DFT results

- BiLa3O4S2 (P3m1, #156): r2SCAN+rVV10 net spin moment 0.00 Bohr magnetons per atom
- CsPbF3 (Pnma): HSE06 net spin moment 0.00 Bohr magnetons per atom
- Co3NbTa2Si3 (Pnma, #62): r2SCAN net spin moment 0.00 Bohr magnetons per atom
- Mg3Hg4Cd8SnS16 (Pm): HSEsol net spin moment 0.00 Bohr magnetons per atom
- Y4PoTe5 (F222, #22): r2SCAN+rVV10 net spin moment 0.00 Bohr magnetons per atom
- Heusler Pd2MnSb (Fm-3m): r2SCAN net spin moment 1.12 Bohr magnetons per atom [measured: saturation moment per atom 1.1 μB (powder)]
- K2AgHF2I2 (C222_1, #20): r2SCAN+rVV10 net spin moment 0.00 Bohr magnetons per atom
- Pb3Ge2O10 (C2/m, #12): r2SCAN net spin moment 0.00 Bohr magnetons per atom
- La5ON4 (I4/m, #87): PBEsol net spin moment 0.00 Bohr magnetons per atom
- ordered Hf0.5Ti0.5O2 (R3, #146): r2SCAN net spin moment 0.00 Bohr magnetons per atom
- Al2Ti4C3 (P-3m1, #164): r2SCAN net spin moment 0.00 Bohr magnetons per atom
- Ta3C2 (R3m, #160): r2SCAN net spin moment 0.00 Bohr magnetons per atom
- Al17Gd12Si3O45N3 (P1, #1): r2SCAN (remark: the magnetic order is undecided) net spin moment 0.17 Bohr magnetons per atom
- NiCoSn2O6 (R-3): r2SCAN+U net spin moment 0.10 Bohr magnetons per atom
- SnNi2Sb (Pmmn, #59): r2SCAN+rVV10 net spin moment 0.00 Bohr magnetons per atom
- ZnAl2S4 (Fd-3m): HSEsol net spin moment 0.00 Bohr magnetons per atom